compound, space group, system, functional, remark, result, experiment
W, Pm-3n, -, GAM, doubtful, density of electronic states g(E) within roughly 0.2 eV on either side of the Fermi level 0.294 states/eV per atom, -
ScAgZn2, F-43m, "(110) surface, 11.3 Å film", MS-B86bl, doubtful: it includes the strain energy of another functional's geometry, surface energy 1.18 J m-2, -
Ag4 Al1 Sc5, P4/mmm, "(110) surface, 7.2 Å film", DFT-r2SCAN, -, density of electronic states g(E) within roughly 0.2 eV on either side of the Fermi level 1.005 states/eV per atom, -
Ba1 Ni2 Si1, -, "(100) surface slab, about 10 Å thick, with Ca for the outermost Ba", DFT-PBEsol, -, WF 3.70 eV, -
BaNiSi, P4/nmm, "(100) surface, 8.0 Å film", DFT-PBEsol, -, WF 2.75 eV, -
F1 Nb1 O3 Rb2, I4mm, "(100) surface, 8.0 Å film", DFT-r2SCAN, -, valence band maximum below the vacuum level 4.73 eV, -
Ge10 Si1 Sn1, P3m1, "neutral Si on the Sn site, 48-atom cell", DFT (LDA), -, theoretical ε(lowest unoccupied) − ε(highest occupied) 0.000 eV, -
Pt4 Sc2 Si3 Zn1, P-4m2, "neutral Pt self-interstitial, 30-atom cell, from the pure elements", MACE-MPA-0 (machine-learned potential), -, formation enthalpy -0.11 eV, -
PdAgF4, P21/c, -, DFT-HSE06, "doubtful: a missing or small moment may come from starting with too little spin, or none", density of electronic states g(E) within roughly 0.4 eV on either side of the Fermi level 0.168 states/eV per atom, -
C1 N2 Zn1, I-42d, -, DFT-HSE06, -, lattice parameter along the a axis 8.957 Å; c lattice constant 5.378 Å; mass per unit volume 3.245 g cm⁻³; mean nearest-neighbour distance 1.416 Å; average N nearest-neighbor distance 1.222 Å, "a = 8.805, c = 5.433 Å (single crystal, 293 K, single-crystal X-ray diffraction)"
N2 O6 Sb1 Sr4 Ta1, Amm2, -, MACE-MPA-0 (machine-learned potential), -, mean atomic volume 15.2 Å³/atom, -
post-perovskite MgSiO3, -, -, PBEsol+U, -, theoretical width of the largest electronic gap close to EF 5.009 eV; theoretical ε(lowest unoccupied) − ε(highest occupied) 5.009 eV, "MgSiO3 (enstatite, Pbca): band gap = 8.8 eV (300 K, normal-incidence specular reflectance)"
C1 Ge5 Si6, C222, "neutral vacancy on the Si sublattice (next to 4 Ge), 24-atom cell, from the pure elements", MACE-MPA-0 (machine-learned potential), -, formation enthalpy 1.47 eV, -
Ag1 Bi1 Ni5 Pd1, Amm2, -, DFT-r2SCAN, -, mass per unit volume 11.00 g cm⁻³; mean nearest-neighbour distance 2.587 Å; lattice parameter along the a axis 3.822 Å; unit cell dimension b 7.405 Å; c lattice constant 7.645 Å; average distance from Pd to its 12 nearest neighbors 2.694 Å, -
Rh4Zn3Sb, I4/mmm, -, PET-OMAD-S (machine-learned potential), -, mean atomic volume 13.9 Å³/atom, -
As1 Hf1 P1 Ti1, P-6m2, -, DFT-PBEsol, -, density of electronic states g(E) within roughly 0.4 eV on either side of the Fermi level 0.327 states/eV per atom, -